DFT results

Mn2Ge [P63/mmc, No. 194] was studied in r²SCAN, where its electronic density of states near the Fermi level (within about 0.2 eV) equals 0.434 states/eV per atom, its spin polarisation of the electronic states near the Fermi level equals 14.05 % and its largest local spin magnetic moment μ_spin equals 3.136 Bohr magnetons. La2CoSiGe [Cm, No. 8] was studied in PET-OMat-S (machine-learned potential), where its transverse elastic wave velocity in the polycrystal equals 2.154 km s⁻¹ and its Debye characteristic temperature from elastic data equals 253.4 K. A (0001) slab of Ti4Al3 [P63/m, No. 176] (d_slab = 11.2 Å) was studied in DFT-LDA, where its electronic density of states near the Fermi level (within about 0.2 eV) equals 1.056 states/eV per atom. An Al substitutional on Si in LaCu2GeSi [I4mm, No. 107] (1 out of 5) was studied in optPBE-vdW, where its electronic density of states near the Fermi level (within about 0.4 eV) equals 0.323 states/eV per atom. Within DFT-LDA, a Pd substitutional on Mg (site 1 of 2) in Mg2SiO4 [P-3m1, No. 164] (1 out of 8) (remark: doubtful: it includes the strain energy of another functional's geometry) is found to have a substitution energy of 6.70 eV. Within MACE-MPA-0 (machine-learned potential), Sc5SbSe5 [C2/m, No. 12] is found to have a mean atomic volume of 23.1 Å^3/atom. Within HSE03, a (110) slab of HfZr2NbN4 [P4/mmm, No. 123] (d_slab = 4.5 Å) is found to have an electronic density of states near the Fermi level (within about 0.2 eV) of 0.448 states/eV per atom. 413 MAX phase Ti4AlN3 was studied in GAM (remark: doubtful: it includes the strain energy of another functional's geometry), where its E_f equals -0.95 eV atom⁻¹. Within HSE, CrCo2In Heusler alloy is found to have an electronic density of states near the Fermi level (within about 0.4 eV) of 0.462 states/eV per atom, a spin polarisation of the electronic states near the Fermi level of 3.64 % and a largest local spin magnetic moment μ_spin of 3.203 Bohr magnetons. Within rVV10, a Nb substitutional on Hf (site 1 of 3) in Hf3VS8 [P2/m, No. 10] (1 out of 6) is found to have an electronic density of states near the Fermi level (within about 0.4 eV) of 0.397 states/eV per atom, a spin polarisation of the electronic states near the Fermi level of 57.78 %, a M_tot per cell of 2.318 Bohr magnetons and a largest local spin magnetic moment μ_spin of 1.124 Bohr magnetons. Within r²SCAN, CdGeP2 chalcopyrite is found to have a cell length a of 5.761 Å, a unit-cell edge length c of 10.83 Å, a ρ of 4.564 g/cm³, a mean nearest-neighbour (NN) spacing of 2.393 Å and an average nearest-neighbor distance around P (CN = 4) of 2.451 Å. In experiments on it, a = 5.741, c = 10.775 Å and the density is 4.48 g/cm³ (chalcopyrite). Ni substituting for Zn in Hf3Pd3Zn2 [P63/mcm] (1 in 8) was studied in GGA-PBEsol (remark: doubtful: the average over energy may be far from the value at the Fermi level itself, and can even change the other way), where its electronic density of states near the Fermi level (within about 0.4 eV) equals 0.683 states/eV per atom.